Q: What does HSE06 hybrid DFT give for As substituting for N (site 4 of 4) in GaAl3N4 (Cc) (1 in 16)?
A: The calculated widest DOS gap near the Fermi level E_F is 1.821 eV and the calculated occupied-unoccupied gap is 1.821 eV.
In the lab, Al0.75Ga0.25N (alloy, wurtzite, P63mc) shows a band gap of 5.25 eV (film, 300 K, deep-UV photoluminescence).

Task: estimate the HSE06 hybrid DFT result for a neutral native lanthanum interstitial (La_i) in Cu3La4O4S4 (Fmm2, orthorhombic) (30-atom cell).
Answer: electronic density of states near the Fermi level (within about 0.4 eV) 0.095 states/eV per atom

Task: estimate the HSE06 hybrid DFT result for iron on the manganese site (Fe_Mn) in MnMoV2 (P4/mmm, tetragonal) (1 in 8).
Answer: electronic density of states near the Fermi level (within about 0.4 eV) 0.446 states/eV per atom

Q: What does r2SCAN meta-GGA give for a neutral gold antisite on the scandium site (Au_Sc) in Au2RhSc (P4/mmm, tetragonal) (32-atom cell)?
A: The electronic density of states near the Fermi level (within about 0.4 eV) is 0.269 states/eV per atom.

Task: estimate the HISS result for the (110) surface of CNTa2 (Cmc2_1, orthorhombic) (12.4 Å film) (remark: doubtful: it includes the strain energy of another functional's geometry).
Answer: γ_surf 3.00 J/m²

Q: What does GGA-PBEsol give for iron on the nickel site (Fe_Ni) in C2NiTi4 (Cmcm, orthorhombic) (1 in 6)?
A: The energy of substitution is 0.48 eV.

Q: What does GGA-PBEsol give for YScInN3 (P4/nmm)?
A: The calculated widest DOS gap near the Fermi level E_F is 0.401 eV and the calculated occupied-unoccupied gap is 0.401 eV.

Q: What does HSE06 hybrid DFT give for the (100) surface of AlAs2In2P (I-4m2, tetragonal) (4.2 Å film)?
A: The calculated energy band gap is 2.36 eV.

Q: What does GGA-PBEsol give for cobalt on the iridium site (Co_Ir) in CaIrP (P2_13, cubic) (1 in 8)?
A: The electronic density of states near the Fermi level (within about 0.4 eV) is 0.276 states/eV per atom.

Q: What does GGA-PBEsol give for CuPd12PtV2 (I4/mmm, tetragonal)?
A: The heat of formation is -0.19 eV per atom.

Task: estimate the HSE06 hybrid DFT result for the (110) surface of BaY2Ag3 (P4/mmm) (10.5 Å film).
Answer: work function φ 2.82 eV

Task: estimate the r2SCAN meta-GGA result for the (001) surface of NiPd (C2/m, monoclinic) (8.6 Å film) (remark: doubtful: it includes the strain energy of another functional's geometry).
Answer: γ_surf 1.82 J/m²

Task: estimate the GGA-PBEsol result for the (10-10) surface of Al2CGa (P6_3/mmc, hexagonal) (7.9 Å film).
Answer: electronic density of states near the Fermi level (within about 0.2 eV) 0.151 states/eV per atom

Q: What does SOGGA give for AuO4Se (I-4, tetragonal)?
A: The average volume per atom is 14.7 A^3/atom.

Task: estimate the r²SCAN+SOC result for HfS2Se2V (C2/m, monoclinic).
Answer: electronic density of states near the Fermi level (within about 0.2 eV) 0.338 states/eV per atom, largest atomic spin magnetic moment 1.425 μB and largest absolute orbital contribution to an atom's magnetic moment 0.021 μB

Q: What does r²SCAN+D3(BJ)-ATM give for the (10-10) surface of AlCuZr (P-62m, hexagonal) (17.0 Å film)?
A: The γ_surf is 2.40 J/m².